Crystal, Space group, Case, Functional, Remark, Result, measured
body-centered tetragonal indium metal, -, -, SCAN, -, electronic DOS in a window of about ±0.2 eV centered on the Fermi energy 0.422 states/eV per atom; mean Fermi speed 15.84 10⁵ m/s, -
trigonal Al6 As2 P1 Sb3, P3m1, -, DFT-PBEsol, -, a-axis length 4.163 angstrom; unit cell dimension c 20.45 angstrom; density 3.831 g/cc; avg. NN distance r_NN 2.512 angstrom; minimum first-shell distance around As 2.462 angstrom; maximum first-shell As–neighbour separation r_max 2.519 angstrom, -
ScCu2InO4, P-3m1, -, DFT-PBEsol, -, mean atomic volume 13.1 Å³/atom, -
GeS, -, "sheet, +2.4% biaxial strain in its plane", DFT-r2SCAN, -, ionisation energy 5.39 eV, -
tetragonal Ca1 Nb2 O6 Pb1, P4/mmm, -, DFT-PBEsol, -, enthalpy of formation -2.44 eV per atom, -
tetragonal C2 Hf1 Zr1, P4/mmm, fixed HfTiC₂ cell, DFT-r2SCAN, -, bulk modulus K 367 GPa, -
orthorhombic Mo1 Si4 Ti3, Pmmm, -1.5% (010) biaxial strain, DFT-PBEsol, without LO-TO splitting, highest phonon wavenumber at q = 0 (without LO–TO splitting) 434 cm^-1, -
orthorhombic Mg1 Te4 Zn3, Pmm2, -, MACE-MPA-0 (machine-learned potential), -, mean atomic volume 31.0 Å³/atom, -
Fe2CoPd, Pmmm, -1% biaxial strain in the (010) plane, DFT-PBEsol, -, mean atomic volume 12.1 Å³/atom, -
tetragonal Mo1 O6 W1, P4/mmm, -, PET-OMat-S (machine-learned potential), -, modulus of rigidity (Hill average) 127.3 GPa; VRH Young's modulus 316.8 GPa; elastic constant C11 561.9 GPa; elastic constant C12 29.43 GPa; elastic constant C13 28.07 GPa; elastic constant C33 561.5 GPa, -
cubic caesium tin bromide, -, -, DFT-r2SCAN, -, a-axis length 5.843 angstrom; density 4.091 g/cc; avg. NN distance r_NN 3.163 angstrom, "a = 5.803 Å (cubic perovskite, 300 K, powder XRD)"
hexagonal Mo2 Nb1 S8 V1, P6̄m2, -, PBE+D3(BJ), -, density 4.712 g/cc; avg. NN distance r_NN 2.401 angstrom; a-axis length 3.186 angstrom; unit cell dimension c 23.75 angstrom; avg. NN distance at the V site (6 neighbors) 2.354 angstrom, -